Computed values

Be₅Hf [#191] was studied in LDA, where its volume equals 9.7 A^3/atom.
Ga₄PSb₃ [#215] was studied in SevenNet-l3i5 (machine-learned potential), where its volume equals 27.0 A^3/atom.
Mg₃S₄Zn [#12] was studied in PBEsol, where its volume equals 17.0 A^3/atom.
Within PBEsol, PbSiGe2 [P3m1] (-0.8% biaxial strain in the (0001) plane) is found to have a volume of 26.1 A^3/atom.
Within r2SCAN, Ag₃InO₂ [#67] is found to have a volume of 18.5 A^3/atom.
O₆SnSr₂Ti [#225] (-1.6% uniaxial strain along [110]) was studied in PBE, where its volume equals 12.9 A^3/atom.
When ZrO2 (P21/c) is measured, the volume is 11.70 Å³/atom (diffraction). Within PET-MAD-S 1.6 (machine-learned potential), rutile-type ZrO2 [P42/mnm] is found to have a volume of 12.9 A^3/atom.
zinc-blende hafnium monocarbide was studied in PBE, where its volume equals 16.0 A^3/atom.
Within SevenNet-0 (machine-learned potential), Sr2Ti2As2OF2 [I4/mmm] is found to have a volume of 18.3 A^3/atom.
Within LDA, HfI₈Sn [#3] is found to have a volume of 37.4 A^3/atom.
CGeSn₂ [#156] was studied in PBE+SOC, where its volume equals 23.4 A^3/atom.
HfZrTi2Se8 [Pmm2] (-1% biaxial strain in the (001) plane) was studied in PBEsol, where its volume equals 23.1 A^3/atom.
Experimentally, unstrained Ag (Fm-3m) has a volume of 16.87 Å³/atom (diffraction). Ag [Fm-3m] (+2.4% uniaxial strain along [110]) was studied in EAM (force field), where its volume equals 17.2 A^3/atom.
Cd₂SeTe₄Zn₃ [#160] was studied in Stillinger-Weber (force field), where its volume equals 29.3 A^3/atom.
As measured, Cu (Fm-3m) has a volume of 11.81 Å³/atom (diffraction). Cu [Fm-3m] was studied in LDA, where its volume equals 10.8 A^3/atom.
Within PBE, Al₄C₅HfZr [#160] (-2% biaxial strain in the (11-20) plane) is found to have a volume of 11.7 A^3/atom.
Al₃Co₂Cu [#12] (-2.4% biaxial strain in the (001) plane) was studied in PET-OMat-S (machine-learned potential), where its volume equals 12.3 A^3/atom.
In experiments on ZrOS (P213), the volume is 15.40 Å³/atom (diffraction). Within LDA, ZrOS [P-4m2] (remark: doubtful: it relaxed to a cell whose proportions differ from the given one's by over 8%) is found to have a volume of 17.8 A^3/atom.
F₃MgN₃Pt₃ [#6] (-3% biaxial strain in the (001) plane) was studied in PET-MAD-S 1.6 (machine-learned potential), where its volume equals 12.9 A^3/atom.
SiSn [P3m1] was studied in r2SCAN+rVV10, where its volume equals 26.9 A^3/atom.
Ag3Cu3Sn2 [Pm] (+2% uniaxial strain along [001]) was studied in r2SCAN, where its volume equals 16.6 A^3/atom.
CrGaF5 [Immm] (+1.5% biaxial strain in the (010) plane) was studied in PBEsol, where its volume equals 13.1 A^3/atom.
When LiNbO3 (R-3) is measured, the volume is 11.26 Å³/atom (diffraction). Within SevenNet-l3i5 (machine-learned potential), ilmenite LN is found to have a volume of 11.7 A^3/atom.
Ba3SnTi2O9 [P4/mmm] (at 4 GPa) was studied in rigid-ion Morse (force field), where its volume equals 12.9 A^3/atom.